{"compound": "HgZnGeSe4", "space_group": "P-42c, No. 112", "method": "r2SCAN+rVV10", "mass per unit volume [g/cc]": 6.12, "cohesive energy Ec [eV per atom]": 2.87}
{"compound": "CuNbCl6", "space_group": "R-3, No. 148", "method": "DFT (r2SCAN)", "remark": "without LO-TO splitting", "top zone-centre optical mode [cm⁻¹]": 360}
{"compound": "CaAgPb2O6", "space_group": "Cmmm, No. 65", "method": "DFT (r2SCAN)", "mean atomic volume [A^3/atom]": 14}
{"compound": "Nb4CoZn", "space_group": "P4/mcc", "method": "DFT (r2SCAN)", "logarithmic average phonon frequency ω_log in r2SCAN [meV]": 16.1, "λL (clean limit, r2SCAN) [nm]": 86, "r2SCAN superconducting coherence length in the clean limit [nm]": 38, "relative spread of the superconducting gap Δk across the Fermi surface in r2SCAN [%]": 47, "r2SCAN product λ⟨ω²⟩ of EPC constant and mean square phonon frequency [meV²]": 249}
{"compound": "Ta2Ni3", "space_group": "P4/nmm, No. 129", "method": "r2SCAN+rVV10", "spin polarization of the current (negative for minority spin) [%]": 0.0, "√⟨v_F²⟩ [10⁵ m/s]": 4.23, "minimum plasma energy ħω_p over all directions [eV]": 2.31, "ρλ [10⁻¹⁶ Ω m²]": 14.6, "resistivity times electron mean free path along the axis where the product is smallest [10⁻¹⁶ Ω m²]": 11.2, "highest ρλ among the transport axes [10⁻¹⁶ Ω m²]": 36.3}
{"compound": "RbTeO3", "space_group": "Fm-3m, No. 225", "method": "DFT (r2SCAN)", "conduction-band density of states effective mass [m_e]": 0.53, "minimum directional electron effective mass [m_e]": 0.21, "electron effective mass in the heaviest direction [m_e]": 0.21, "DOS effective mass md* for holes [m_e]": 3.58, "hole effective mass in the lightest direction [m_e]": 0.55, "highest hole effective mass in any crystal direction [m_e]": 0.55}
{"compound": "Tl2HgSnS4", "space_group": "I-42m, No. 121", "method": "r2SCAN, of the electrons alone, at long wavelengths", "index of refraction (n)": 2.706, "linear birefringence": 0.242}
{"compound": "Sr2Mg7As6", "space_group": "R-3, No. 148", "method": "DFT (r2SCAN)", "mass per unit volume [g/cc]": 3.69, "formation energy with respect to competing phases [meV/atom]": 35, "cohesive energy Ec [eV per atom]": 3.19}
{"compound": "Hf2CS MAX phase", "space_group": "P63/mmc", "method": "DFT (PBEsol)", "ρ(300 K) for 8 nm × 8 nm wire [μΩ cm]": 35.1}
{"compound": "LuYC2Br2", "space_group": "Cm, No. 8", "method": "two-component LDA", "defect-free positron lifetime τ_bulk [ps]": 264}
{"compound": "PbV2O6", "space_group": "P-3, No. 147", "method": "r2SCAN+rVV10", "mass per unit volume [g/cc]": 5.90, "cohesive energy Ec [eV per atom]": 5.68, "experiment": "PbV2O6 (Pnma): density 5.88 g/cm³"}
{"compound": "K2Cu2ThS4", "space_group": "C2/m, No. 12", "method": "hybrid DFT (HSE06)", "calculated minimum direct band gap [eV]": 1.95, "experiment": "optical gap 2.17 eV (at an unstated temperature, by optical spectroscopy)"}
{"compound": "In2O2(CN2)", "space_group": "P-3m1, No. 164", "method": "DFT (r2SCAN)", "ΔHf [eV per atom]": -0.8}
{"compound": "LuCuAl", "space_group": "P-62m, No. 189", "method": "DFT (r2SCAN)", "ΔHf [eV per atom]": -0.5}
{"compound": "Ca4SmO(BO3)3", "space_group": "Cm, No. 8", "method": "DFT (r2SCAN)", "mass per unit volume [g/cc]": 3.69, "formation energy with respect to competing phases [meV/atom]": -3}
{"compound": "LiGe", "space_group": "I4_1/a, No. 88", "method": "hybrid DFT (HSE06)", "ΔHf [eV per atom]": -0.3}